Simulation summary

Ga4Al2N3AsP2 (R3), +0.8% biaxial strain in the (0001) plane; HSE06 hybrid DFT; calculated E_gap 0.0 eV
Sr2LiCuP2 (Pmm2, No. 25); HISS+SOC; calculated E_gap 0.8 eV
Ti2ReS3Se3 (Cm, No. 8); r2SCAN+rVV10; enthalpy of formation -1.1 eV/atom
YAuOS (Cmme), -1% biaxial strain in the (001) plane; B3LYP; calculated smallest valence-to-conduction band gap at the same k-point 1.632 eV
MoSeTe (P-3m1, No. 164); r2SCAN+D3(BJ); calculated E_gap 0.5 eV
PbSi4C4Sn (Cm, No. 8), with the lattice vectors of GeSi4C4Sn; DFT (PBEsol); average DOS within approximately ±0.2 eV of the Fermi level 0.158 states/eV per atom
cubic SrNbO3, 10 GPa; r2SCAN meta-GGA; a-axis lattice constant 3.975 Å; density 6.043 g/cm3; avg. NN distance rNN 2.152 Å; shortest O–X distance (X in the first shell) 1.987 Å; d_max from O to its first coordination shell 1.987 Å; volume strain εV -4.653 % [experiment: SrNbO3 (cubic perovskite, Pm-3m) at ambient pressure: a = 4.02 Å]
Zr2Sn2S5Se3 (P3m1, No. 156); r2SCAN+D3(BJ); calculated smallest valence-to-conduction band gap at the same k-point 1.558 eV
Pd3Nb2S8 (P-3m1); r2SCAN+D3(BJ); density 4.077 g/cm3; avg. NN distance rNN 2.290 Å; a-axis lattice constant 7.206 Å; cell parameter along the c axis 6.898 Å; average distance from the Nb site to its 4 nearest neighbors 2.281 Å
AlLuO3 (R-3c, No. 167); SCAN; calculated E_gap 4.0 eV
Ta2VFe3 (R-3m, No. 166), (0001) plane strained biaxially by +1.5%; vdW-DF2; net magnetic moment μ 0.4 μB/atom
BaLiBi (P63/mmc), +3.6% shear strain between [0001] and [1-100]; rMGGAC; calculated smallest valence-to-conduction band gap at the same k-point 1.267 eV
GaAl3P2As2 (C2); PBEsol+D3(BJ) (remark: doubtful: it includes the strain energy of another functional's geometry); enthalpy of formation -0.4 eV/atom
TaNi6Ga (P4/mmm, No. 123); DFT (PBEsol); average volume per atom 11 Å3/atom
NiMn2TiO6 (R3, No. 146); HSE06 hybrid DFT; average volume per atom 10 Å3/atom
In2SnSe (Pmn2_1, No. 31); v2-sregTM; average DOS within approximately ±0.2 eV of the Fermi level 0.109 states/eV per atom
beta-Mn-type Mo3Al2C, (110) plane strained biaxially by -1.5%; r2SCAN meta-GGA; average DOS within approximately ±0.4 eV of the Fermi level 0.610 states/eV per atom; elastic strain energy 8.004 meV atom⁻¹; average in-plane stress (tensile positive) -6.580 GPa
Mg2ZrCu4Ge (P4/mmm); DFT (PBEsol); compression modulus 99 GPa
L12 FePd3, [110] axis strained uniaxially by -2.4%; HSE06 hybrid DFT; net magnetic moment μ 1.1 μB/atom [experiment: unstrained FePd3 (Cu3Au type, Pm-3m): saturation moment per atom 1.1 μB (atomically ordered, low temperature)]
ScInTe3 (Cmc2_1, No. 36), [100] axis strained uniaxially by -4.5%; r2SCAN+rVV10; calculated E_gap 0.5 eV
Ba2AgAuIn (Pmmn, No. 59); DFT-LDA (remark: doubtful: it includes the strain energy of another functional's geometry); energy relative to the ordered Pmmm structure -4.824 meV atom⁻¹
PtZn2Ga (P6_3/mmc, No. 194); DFT (PBEsol); calculated E_gap 0.0 eV
HfCo2NiSi5 (P3m1, No. 156), [0001] axis strained uniaxially by -0.8%; DFT (PBEsol); average DOS within approximately ±0.2 eV of the Fermi level 0.400 states/eV per atom; elastic strain energy 0.469 meV atom⁻¹; uniaxial stress (+ tensile, − compressive) -1.119 GPa
CaCoNiGa2 (P4_2/mmc, No. 131); MACE-MPA-0 (machine-learned potential); enthalpy of formation -0.4 eV/atom